Computed values

HSE06@PBE predicts that SrFI (P4/nmm) has a calculated E_gap of 5.5 eV.
Measurements on SiO2 (P42/mnm) at ambient pressure find an optical gap of 8.75 eV (single crystal, 290 K, optical absorption threshold). B3LYP predicts that stishovite (SiO2) (P42/mnm) (at 2 GPa) has a calculated E_gap of 8.0 eV.
DFT (r2SCAN) predicts that ScAu4 (I4/m) has a calculated E_gap of 0.0 eV.
Measurements on unstrained AlN (wurtzite, P63mc) find a band gap of 6.2 eV (300 K, direct). HSE06@PBE predicts that wurtzite AlN (P63mc) (-2.25% biaxial strain in the (0001) plane) has a calculated E_gap of 5.9 eV.
HSE06@PBE predicts that HfSiC₂ (R3m, rhombohedral) (+1% biaxial strain in the (0001) plane, other dimensions held) has a calculated E_gap of 2.1 eV.
When unstrained SiC (hexagonal, P63mc) is measured, the band gap is 3.26 eV. GW (G₀W₀@PBE) gives SiC (P3m1, trigonal) (-0.75% biaxial strain in the (0001) plane) a calculated E_gap of 1.2 eV.
Measurements on ZnS (P63mc) find a band gap of 3.91 eV (2H, 2 K, gap at Gamma). PW91 predicts that hexagonal ZnS (started as wurtzite) has a calculated E_gap of 2.2 eV.
In experiments on GaP (F-43m), the band gap is 2.24 eV (p-type). GW (G₀W₀@PBEsol) gives GaP a calculated E_gap of 2.0 eV.
In the lab, CeO2 (Fm-3m) shows a band gap of 3.23 eV (fluorite, diffuse reflectance). DFT (r2SCAN) predicts that fluorite CeO₂ has a calculated E_gap of 2.2 eV.
DFT-PBE predicts that ZnBeS₂ (P-4m2, tetragonal) (+0.5% uniaxial strain along [100]) has a calculated E_gap of 3.2 eV.
Measurements on unstrained CaTe (Fm-3m) find an optical gap of 4.1 eV. DFT-PBEsol predicts that NaCl-type CaTe (-1% biaxial strain in the (001) plane) has a calculated E_gap of 1.3 eV.
hybrid DFT (HSE06) predicts that TiSi2C3 (I-4m2) (+1% biaxial strain in the (001) plane, other dimensions held) has a calculated E_gap of 1.7 eV.
HSE06@PBE predicts that CaC₂-I (I4/mmm, tetragonal) (at 15 GPa) has a calculated E_gap of 1.8 eV.
In the lab, LaCl3 (P63/m) shows an optical gap of 6.53 eV (10 K, luminescence excitation spectrum). DFT-PBEsol gives LaCl3 (Fm-3m) a calculated E_gap of 2.6 eV.
In experiments on unstrained BeTe (F-43m), the band gap is 2.8 eV. hybrid DFT (HSE06) predicts that BeTe (F-43m, cubic) (-1% uniaxial strain along [111]) has a calculated E_gap of 2.5 eV.
HSE06@PBE gives ZnHgS₂ (R3m, rhombohedral) (on the lattice of CdZnS2) a calculated E_gap of 1.5 eV.